First-principles data

Measurements on EuIrGe3 (I4mm) find a bulk modulus of 100 GPa (powder, 295 K, synchrotron XRD to 38 GPa in neon). With r²SCAN, we obtain for EuIrGe3 (space group I4mm, No. 107) a bulk elastic modulus of 102 GPa.

With r²SCAN, we obtain for TmMn12 (space group I-4m2, No. 119) a D(E_F) of 0.34 per eV per atom.

Calculations on LiMnP2S6 (space group C2, No. 5) with r²SCAN+rVV10 yield a number of 3d electrons per manganese atom in filled states of 5.3, a VBM-referenced center of mass of the occupied Mn 3d partial DOS of -3.35 eV, a number of 3p electrons per phosphorus atom in filled states of 2.9, a number of 3p electrons per sulfur atom in filled states of 4.6 and a VBM-referenced center of mass of the occupied S 3p partial DOS of -3.09 eV.

With r²SCAN, we obtain for CaCu4P3 (space group P4/mmm, No. 123) a reflectivity at 450 nm of 40 %, a reflectivity at 550 nm of 34 %, a reflectivity at 633 nm of 32 % and a reflectivity at 650 nm of 32 %.